With SevenNet-l3i5 (machine-learned potential), we obtain for In2Ga4PAs5 (Pm) an E_f of -0.31 eV per atom.
With MACE-MPA-0+D3(BJ) (machine-learned potential), we obtain for a (101̄0) slab of delafossite LaCuO₂ (#166) (6.7 Å film) a surface energy σ of 1.37 J m⁻².
Calculations on the Ti_Sc defect (site 2 of 4) in Y₂Sc₅InN₈ (yttrium scandium indium nitride) (#21) (20% Ti) with r2SCAN yield a cell parameter a of 6.521 Å, a unit cell dimension b of 9.137 Å, a c-axis length of 6.528 Å, a doped-site bond distance d_avg, averaged over the 6 nearest neighbours of 2.208 Å and a relative variation of the volume per atom of -2.486 %.
Calculations on the neutral V_C defect (site 2 of 5) in Ti₂Si₃C₅ (#156) (30-atom cell) with r2SCAN yield an average outward relaxation of the first-neighbor shell around the defect of -0.012 Å and a largest host-atom relaxation distance of 0.201 Å.
Calculations on WVC₂ (tungsten vanadium carbide) (#25) with PBEsol (remark: doubtful) yield a density of electronic states g(E) within roughly 0.4 eV on either side of the Fermi level of 0.619 states/eV per atom.
With LDA, we obtain for a (001) slab of rutile TiO₂ (5.9 Å film) an ionization energy of 7.14 eV. As measured, it has an ionisation energy of 7.36 eV (single crystal, (001) face, photoelectron spectroscopy).
With AM05, we obtain for Ti3Co3SiGe2 (P-6) a density of electronic states g(E) within roughly 0.4 eV on either side of the Fermi level of 0.752 states/eV per atom.
With PBE, we obtain for the neutral V_Pd defect in B2 PdAl (#221) (32-atom cell, Al-rich) (remark: doubtful) a formation energy E_f of 0.00 eV.